{"compound": "Ag2SiS3", "space_group": "Cmc21", "method": "PBEsol", "unit-cell edge length a [angstrom]": 11.39, "cell length b [angstrom]": 6.878, "unit-cell parameter c [angstrom]": 6.291, "volumetric mass density [g/cm3]": 4.583, "avg. NN distance rNN [angstrom]": 2.237, "lab value": "Ag2SiS3 (monoclinic, P21/c): density = 4.3988 g/cm³ (calculated from X-ray cell)"}
{"compound": "NiCu4", "space_group": "I4/m", "system": "+2.4% biaxial strain in the (001) plane", "method": "r2SCAN", "unit-cell edge length a [angstrom]": 5.738, "unit-cell parameter c [angstrom]": 3.437, "volumetric mass density [g/cm3]": 9.181, "avg. NN distance rNN [angstrom]": 2.490, "shortest center-to-vertex distance in the Cu coordination polyhedron [angstrom]": 2.489, "maximum distance from Cu to its first-shell neighbors [angstrom]": 2.585}
{"compound": "CaAl2Te4", "space_group": "P4/nbm", "system": "under biaxial strain of +0.5% in the (001) plane", "method": "r2SCAN", "unit-cell edge length a [angstrom]": 8.201, "unit-cell parameter c [angstrom]": 6.720, "volumetric mass density [g/cm3]": 4.442, "avg. NN distance rNN [angstrom]": 2.744, "shortest center-to-vertex distance in the Al coordination polyhedron [angstrom]": 2.621, "maximum distance from Al to its first-shell neighbors [angstrom]": 2.650}
{"compound": "InSb-IV", "space_group": "Cmcm", "method": "PBEsol", "unit-cell edge length a [angstrom]": 6.020, "cell length b [angstrom]": 6.233, "unit-cell parameter c [angstrom]": 17.27, "volumetric mass density [g/cm3]": 7.272, "avg. NN distance rNN [angstrom]": 2.990, "shortest center-to-vertex distance in the In coordination polyhedron [angstrom]": 3.010, "lab value": "InSb (cubic, F-43m): density = 5.78 g/cm³"}
{"compound": "Cs2KCo3Se6", "space_group": "C2/m", "method": "HSE06", "unit-cell edge length a [angstrom]": 6.424, "cell length b [angstrom]": 11.13, "unit-cell parameter c [angstrom]": 7.992, "volumetric mass density [g/cm3]": 5.767, "avg. NN distance rNN [angstrom]": 2.677, "conventional unit cell angle β [degrees]": 105.6}
{"compound": "BeZn3S2Se2", "space_group": "Cmm2", "method": "r2SCAN", "unit-cell edge length a [angstrom]": 7.615, "cell length b [angstrom]": 7.659, "unit-cell parameter c [angstrom]": 5.398, "volumetric mass density [g/cm3]": 4.506, "avg. NN distance rNN [angstrom]": 2.254, "shortest center-to-vertex distance in the Be coordination polyhedron [angstrom]": 2.157}
{"compound": "Bi2OSeCl2", "space_group": "Cm", "method": "r²SCAN+D3(BJ)", "unit-cell edge length a [angstrom]": 6.751, "cell length b [angstrom]": 3.900, "unit-cell parameter c [angstrom]": 11.29, "volumetric mass density [g/cm3]": 6.521, "avg. NN distance rNN [angstrom]": 2.679, "mean interatomic distance between oxygen and its 3 nearest neighbouring atoms [angstrom]": 2.311}
{"compound": "hexagonal CdS", "system": "-0.75% uniaxial deformation along [1-100]", "method": "HSE06", "unit-cell edge length a [angstrom]": 4.150, "unit-cell parameter c [angstrom]": 6.786, "volumetric mass density [g/cm3]": 4.715, "avg. NN distance rNN [angstrom]": 2.544, "shortest center-to-vertex distance in the S coordination polyhedron [angstrom]": 2.544, "maximum distance from S to its first-shell neighbors [angstrom]": 2.553, "lab value": "unstrained CdS (P63mc): a = 4.139, c = 6.719 Å (X-ray diffraction), density = 4.82 g/cm³ (300 K)"}
{"compound": "GaAlN2", "space_group": "P-4m2", "method": "r2SCAN", "unit-cell edge length a [angstrom]": 3.140, "unit-cell parameter c [angstrom]": 8.855, "volumetric mass density [g/cm3]": 4.744, "avg. NN distance rNN [angstrom]": 1.913, "shortest center-to-vertex distance in the Ga coordination polyhedron [angstrom]": 1.944, "maximum distance from Ga to its first-shell neighbors [angstrom]": 1.950}
{"compound": "Nb4Ni4SiGe3", "space_group": "I4mm", "system": "+1.5% uniaxial deformation along [110]", "method": "r2SCAN", "unit-cell edge length a [angstrom]": 5.120, "unit-cell parameter c [angstrom]": 12.94, "volumetric mass density [g/cm3]": 8.351, "avg. NN distance rNN [angstrom]": 2.436, "shortest center-to-vertex distance in the Ge coordination polyhedron [angstrom]": 2.354, "maximum distance from Ge to its first-shell neighbors [angstrom]": 2.700}
{"compound": "WC-type ZrTe", "system": "+0.75% uniaxial deformation along [11-20]", "method": "r2SCAN", "unit-cell edge length a [angstrom]": 3.807, "unit-cell parameter c [angstrom]": 3.859, "volumetric mass density [g/cm3]": 7.464, "avg. NN distance rNN [angstrom]": 2.926, "shortest center-to-vertex distance in the Zr coordination polyhedron [angstrom]": 2.926, "maximum distance from Zr to its first-shell neighbors [angstrom]": 2.930, "lab value": "unstrained ZrTe (P-6m2): a = 3.763, c = 3.862 Å (diffraction)"}
{"compound": "Pb2CdI6", "space_group": "P-31m", "system": "under biaxial strain of -1.5% in the (0001) plane", "method": "HSE06+D3", "unit-cell edge length a [angstrom]": 7.710, "unit-cell parameter c [angstrom]": 7.247, "volumetric mass density [g/cm3]": 5.733, "avg. NN distance rNN [angstrom]": 3.064, "shortest center-to-vertex distance in the Pb coordination polyhedron [angstrom]": 3.217, "maximum distance from Pb to its first-shell neighbors [angstrom]": 3.217}
{"compound": "KSrSCl", "space_group": "R3m", "method": "r2SCAN", "unit-cell edge length a [angstrom]": 4.369, "unit-cell parameter c [angstrom]": 21.79, "volumetric mass density [g/cm3]": 2.686, "avg. NN distance rNN [angstrom]": 3.019}
{"compound": "BeAg2GeTe3Se", "space_group": "P1", "method": "HSE06", "unit-cell edge length a [angstrom]": 6.158, "cell length b [angstrom]": 6.255, "unit-cell parameter c [angstrom]": 7.102, "volumetric mass density [g/cm3]": 5.784, "avg. NN distance rNN [angstrom]": 2.451, "shortest center-to-vertex distance in the Ag coordination polyhedron [angstrom]": 2.682}
{"compound": "InAu2Bi", "space_group": "Pm", "system": "at 8 GPa", "method": "PBEsol", "unit-cell edge length a [angstrom]": 3.812, "cell length b [angstrom]": 4.122, "unit-cell parameter c [angstrom]": 5.590, "volumetric mass density [g/cm3]": 14.38, "avg. NN distance rNN [angstrom]": 2.796}
{"compound": "MgZn4STe4", "space_group": "I-4", "method": "r2SCAN", "unit-cell edge length a [angstrom]": 9.534, "unit-cell parameter c [angstrom]": 6.035, "volumetric mass density [g/cm3]": 5.014, "avg. NN distance rNN [angstrom]": 2.524}
{"compound": "MgYAl4", "space_group": "P-3m1", "method": "r2SCAN", "unit-cell edge length a [angstrom]": 5.519, "unit-cell parameter c [angstrom]": 8.749, "volumetric mass density [g/cm3]": 3.182, "avg. NN distance rNN [angstrom]": 2.845, "lab value": "MgYAl4 (MgZn2 type, P63/mmc): density = 3.48 g/cm³ (X-ray density, X-ray diffraction)"}
{"compound": "BaSrF2", "space_group": "R-3m", "method": "r2SCAN", "unit-cell edge length a [angstrom]": 4.449, "unit-cell parameter c [angstrom]": 19.88, "volumetric mass density [g/cm3]": 3.844, "avg. NN distance rNN [angstrom]": 2.503, "shortest center-to-vertex distance in the Ba coordination polyhedron [angstrom]": 2.715, "maximum distance from Ba to its first-shell neighbors [angstrom]": 2.715}
{"compound": "ZrS", "space_group": "P4/nmm", "system": "under biaxial strain of +1.6% in the (110) plane", "method": "r2SCAN", "unit-cell edge length a [angstrom]": 3.620, "unit-cell parameter c [angstrom]": 5.643, "volumetric mass density [g/cm3]": 5.537, "avg. NN distance rNN [angstrom]": 2.613, "shortest center-to-vertex distance in the Zr coordination polyhedron [angstrom]": 2.613, "maximum distance from Zr to its first-shell neighbors [angstrom]": 2.941, "lab value": "unstrained ZrS (tetragonal, P4/nmm): a = 3.55, c = 6.31 Å"}
{"compound": "Sr2CuO3", "space_group": "Immm", "system": "+1% uniaxial strain along [001]", "method": "r2SCAN", "unit-cell edge length a [angstrom]": 3.503, "cell length b [angstrom]": 3.915, "unit-cell parameter c [angstrom]": 12.71, "volumetric mass density [g/cm3]": 5.463, "avg. NN distance rNN [angstrom]": 2.149, "shortest center-to-vertex distance in the Cu coordination polyhedron [angstrom]": 1.953, "lab value": "Sr2CuO3 (Immm): a = 3.503, b = 3.916, c = 12.716 Å (diffraction, on the paper's own axes)"}
{"compound": "TaVC", "space_group": "Cm", "method": "r2SCAN", "unit-cell edge length a [angstrom]": 5.203, "cell length b [angstrom]": 9.044, "unit-cell parameter c [angstrom]": 4.736, "volumetric mass density [g/cm3]": 10.91, "avg. NN distance rNN [angstrom]": 2.060, "conventional unit cell angle β [degrees]": 90.55}
{"compound": "Zr4PtCu", "space_group": "P4/mmm", "method": "r2SCAN", "unit-cell edge length a [angstrom]": 3.302, "unit-cell parameter c [angstrom]": 10.86, "volumetric mass density [g/cm3]": 8.747, "avg. NN distance rNN [angstrom]": 2.877, "mean interatomic distance between copper and its 8 nearest neighbouring atoms [angstrom]": 2.874}
{"compound": "Hf2NbV5S12", "space_group": "P1", "system": "+3.6% biaxial strain in the (001) plane", "method": "HSE06", "unit-cell edge length a [angstrom]": 7.860, "cell length b [angstrom]": 7.870, "unit-cell parameter c [angstrom]": 7.603, "volumetric mass density [g/cm3]": 4.322, "avg. NN distance rNN [angstrom]": 2.350, "shortest center-to-vertex distance in the Nb coordination polyhedron [angstrom]": 2.379}
{"compound": "NbCoGa2", "space_group": "P4/mmm", "method": "r2SCAN", "unit-cell edge length a [angstrom]": 2.893, "unit-cell parameter c [angstrom]": 6.670, "volumetric mass density [g/cm3]": 8.662, "avg. NN distance rNN [angstrom]": 2.559, "shortest center-to-vertex distance in the Nb coordination polyhedron [angstrom]": 2.829, "maximum distance from Nb to its first-shell neighbors [angstrom]": 2.893}